Simulation summary

* Pb₃S₂Se (Immm, no. 71): DFT-r2SCAN volume 27.6 Å³/atom
* Ba₃Sn₂S₇ (I4/mmm, no. 139): PET-OMat-S (machine-learned potential) volume 27.4 Å³/atom; vs measured: Ba3Sn2S7 (P21/c): volume = 28.70 Å³/atom (diffraction)
* Na₂LaTlI₆ (R3, no. 146): r2SCAN+D4 volume 42.6 Å³/atom
* BaSrMgWO₆ (F-43m, no. 216), under 2.5 GPa pressure: DFT-PBEsol volume 12.5 Å³/atom
* Ca₄YScTe₆ (C2/m, no. 12): BEEF-vdW volume 31.3 Å³/atom
* L21 TiAu₂In: DFT-r2SCAN volume 18.0 Å³/atom; vs measured: volume = 17.38 Å³/atom (diffraction)
* Ge₃C (R-3m, no. 166): GFN1-xTB (tight binding) volume 19.1 Å³/atom
* HfAl₇ (Fm-3m, no. 225): rev-vdW-DF2 volume 17.1 Å³/atom